| crystal | space group | case | method | remark | cell volume per atom [Å^3/atom] | experiment |
|---|---|---|---|---|---|---|
| Al4AsSb3 | R3m | - | r²SCAN | - | 27.8 | - |
| Cd₂MnReO₆ | Fm3̄m | - | PBEsol | doubtful | 11.3 | - |
| Co₂IrNi₃Ga₂ | P4̄m2 | - | r²SCAN | - | 11.8 | - |
| TaCu5 | C2/m | - | MACE-MPA-0 (machine-learned potential) | - | 13.1 | - |
| Mg₃PN₃ | P6₃/mmc | - | AM05 | - | 13.3 | - |
| Cs₂AuAs | Cmcm | - | PBEsol+D3(BJ) | doubtful: it relaxed to a cell whose proportions differ from the given one's by over 8% | 31.4 | - |
| Y2CoPt3Si4 | P-4m2 | - | r²SCAN | - | 16.6 | - |
| Y3Ni4Si4 | Immm | - | PBEsol | - | 15.5 | - |
| CoInAl₂ | Cmcm | - | HSE03 | - | 15.8 | - |
| HgAsSb | P3m1 | biaxially strained by -1% in the (0001) plane | LDA | doubtful: it relaxed to a cell whose proportions differ from the given one's by over 8% | 23.9 | - |
| RbKH₂I₄ | I422 | +1.5% [100] uniaxial strain | r²SCAN | - | 36.7 | - |
| MgGeP2 | I-42d | - | r²SCAN | - | 22.0 | - |
| Ti6O | P-31m | -2.4% biaxial strain in the (11-20) plane | HSE06 | - | 14.6 | unstrained Ti6O (P-31m): volume = 15.43 Å³/atom (diffraction) |
| BaNiCu2 | R3m | +1% biaxial strain in the (0001) plane | MACE-MPA-0 (machine-learned potential) | - | 22.1 | - |
| PoSe₂ | R3̄m | - | r2SCAN+rVV10 | - | 29.5 | - |
| Cd3Zn3SeTe5 | P2/m | - | PET-OMAD-S (machine-learned potential) | - | 24.1 | - |
| WPt4 | I4/m | -1.2% biaxial strain in the (110) plane | PBEsol | - | 14.8 | - |
| Ge₃As₂Sb | C2/m | biaxially strained by -1.5% in the (001) plane | HSE06+D3 | - | 24.6 | - |
| ZrTi3C2Se2 | P3m1 | - | MS-PBEl | - | 14.2 | - |
| Na2BaNb2O7 | I4/mmm | - | MACE-MPA-0 (machine-learned potential) | - | 14.0 | - |
| CsTl₂NbSe₄ | I4̄2m | - | r²SCAN | - | 34.7 | - |
| Na₂TeO₄ | I4/mmm | - | PBEsol | - | 13.1 | Na2TeO4 (Pbcn): volume = 13.22 Å³/atom (diffraction) |
| Ti₂Ir₂In | P4/mbm | - | PBEsol | - | 16.2 | - |
| InB3P3As | Cm | -0.5% biaxial strain in the (001) plane | PBEsol | - | 15.1 | - |